Sc3Sb2Te [P-3m1] was studied in r²SCAN, where its density of states N(E) averaged over approximately E_F ± 0.2 eV equals 0.373 states/eV per atom, its ħω_p (directional average) equals 3.401 eV, its ab-plane unscreened plasma frequency equals 3.592 eV, its intraband plasma energy for polarisation parallel to the c axis equals 2.984 eV, its orientationally averaged ρλ figure of merit equals 24.40 10⁻¹⁶ Ω m² and its bulk resistivity × MFP, basal plane equals 22.09 10⁻¹⁶ Ω m².

Within DD-PBE0, ZnBr3 [C2] is found to have a calculated band-gap energy of 4.5 eV.

Within MS1, YHgO6I [P312] is found to have a conduction-band effective mass of 0.43 mₑ.

ordered Ga0.4Al0.6P0.2As0.8 [R3m] was studied in PBEsol (remark: without LO-TO splitting), where its highest optical phonon frequency at Γ equals 430 cm⁻¹.

Within LDA, Sc3GaO [Pmmm] is found to have a density of states N(E) averaged over approximately E_F ± 0.2 eV of 0.558 states/eV per atom.

Within r²SCAN+D3(BJ)-ATM, Cd2GeO4 (cadmium orthogermanate) [I-42m] is found to have a low-frequency dielectric constant of 8.

GeTiO4 [Cmmm] was studied in vdW-DF, where its volume equals 11 Å³/atom.

Within r²SCAN, RuMo3C2N2 [P-3m1] is found to have a volume of 10 Å³/atom.

Na2AlI3 [Immm] was studied in LDA, where its volume equals 32 Å³/atom.

BaGeF6 (barium fluorogermanate) [R-3] was studied in optPBE-vdW, where its volume equals 16 Å³/atom. Measurements on BaGeF6 (R-3m) find a volume of 13.63 Å³/atom (diffraction).

AgNi2AlO4 [I-42m] (on the lattice of AgZn2AlO4) was studied in r²SCAN (remark: doubtful: the run may have ended in a false, metastable or unconverged electronic or spin state), where its density of states N(E) averaged over approximately E_F ± 0.2 eV equals 0.309 states/eV per atom and its electron spin polarization in an energy window around E_F equals -99.35 %.

Within r²SCAN, Al2WMo [P4mm] is found to have an electrical resistivity at 300 K of 14 μΩ·cm.

Within PET-OMAD-S (machine-learned potential), Ge6SiC [Pm] is found to have a volume of 19 Å³/atom.

BeZnSnPbAs4 [I-4] was studied in LDA, where its calculated band-gap energy equals 0.0 eV.

omega-Nb [P6/mmm] was studied in HSE06, where its density of states N(E) averaged over approximately E_F ± 0.2 eV equals 0.872 states/eV per atom and its average Fermi velocity equals 4.997 10⁵ m/s.

CdPbSSe [R3m] was studied in MACE-MPA-0 (machine-learned potential) (remark: without LO-TO splitting), where its highest optical phonon frequency at Γ equals 204 cm⁻¹.

TiVTa2O8 [Imm2] was studied in PBEsol, where its volume equals 11 Å³/atom.

Within r²SCAN, ZnSn4SeTe4 [I4mm] is found to have a theoretical density of 6.279 g cm⁻³, an avg. NN distance r_NN of 2.921 Å, a lattice parameter a of 4.412 Å, a cell parameter along the c axis of 30.69 Å and an average distance from the Zn site to its 6 nearest neighbors of 3.017 Å.

ordered AlAs0.5Sb0.5 [Pmm2] was studied in PET-OMAD-S (machine-learned potential), where its volume equals 26 Å³/atom.

RbCsPdC2 [P3m1] was studied in TASK, where its conduction-band effective mass equals 0.53 mₑ.

TlGaCl2F4 [C2/m] was studied in rev-vdW-DF2 (remark: doubtful: it includes the strain energy of another functional's geometry), where its formation energy per atom equals -1.8 eV/atom.

CrNiP [P-62m] was studied in r²SCAN, where its density of states N(E) averaged over approximately E_F ± 0.2 eV equals 0.337 states/eV per atom, its electron spin polarization in an energy window around E_F equals 34.98 % and its highest spin moment of any atom equals 3.018 Bohr magnetons.

ordered Cd0.2Zn0.8S [R3m] (at the lattice parameters of CdZn4Se5) was studied in r²SCAN, where its minimum optical phonon frequency ω_min at the Γ point (imaginary modes negative) equals 41.92 cm⁻¹.

Cu4Pt [C2/m] was studied in r²SCAN, where its theoretical density equals 12.10 g cm⁻³, its avg. NN distance r_NN equals 2.536 Å, its lattice parameter a equals 8.150 Å, its cell length b equals 3.707 Å, its cell parameter along the c axis equals 5.761 Å and its lattice angle β of the conventional cell equals 134.9 deg.